DFT results

Al3PAs2 (Cm) by PBE → calculated E$_{gap}$ 1.47 eV
BiSbSe3 (R3m), sheet, 1 layer by PBE+D3(BJ) → calculated E$_{gap}$ 0.72 eV
(001) rocksalt LiH surface, 4.0 Å thick film by RPBE → calculated E$_{gap}$ 2.41 eV
In2CTe (R3m), (11-20) surface, 8.0 Å film by HSE06 → calculated E$_{gap}$ 1.14 eV
Ag1 As4 Au3 O12 (C2, no. 5) by HSE06@PBE → calculated E$_{gap}$ 2.87 eV
(10$\bar{1}$0) wurtzite BN surface, 6.6 Å thick film by HSE06@PBE → calculated E$_{gap}$ 5.48 eV; vs experiment: bulk BN (hexagonal, P63/mmc): band gap 5.9 eV (direct)
nickeline (NiAs) (P6$_{3}$/mmc, no. 194), (11$\bar{2}$0) slab, 7.2 Å thick film by PBE → calculated E$_{gap}$ 0.00 eV; vs experiment: bulk NiAs (niccolite, P63/mmc): band gap 0 eV (metallic, no gap)
Ba4 O1 S3 (Pm$\bar{3}$m, no. 221) by PBE → calculated E$_{gap}$ 1.53 eV
(11$\bar{2}$0) Al2 As1 P1 surface (R3m, no. 160), 11.9 Å thick film by r²SCAN → calculated E$_{gap}$ 1.44 eV
In3 P2 Sb1 (Imm2, no. 44) by PBE+D4 → calculated E$_{gap}$ 0.00 eV
(11$\bar{2}$0) Cd1 Mg1 S2 surface (R3m, no. 160), 8.1 Å thick film by r²SCAN → calculated E$_{gap}$ 2.90 eV
Br2 Ge1 La2 (R$\bar{3}$m, no. 166) by r2SCAN+rVV10 → calculated E$_{gap}$ 0.60 eV
TaNbO5 (P-1) by HSE06@PBE → calculated E$_{gap}$ 4.77 eV
(001) O6 Ta2 Zn1 surface (C2, no. 5), 17.5 Å thick film by HSE06@PBE → calculated E$_{gap}$ 5.63 eV; vs experiment: bulk O6 Ta2 Zn1 (Pbcn): band gap 4.36 eV
vacancy-ordered double perovskite Rb$_{2}$SnCl$_{6}$ by r2SCAN+D3(BJ)-ATM → calculated E$_{gap}$ 3.00 eV; vs experiment: optical gap 4.42 eV (powder, diffuse reflectance)
Al1 B1 P2 (P3m1, no. 156) by r²SCAN → calculated E$_{gap}$ 0.72 eV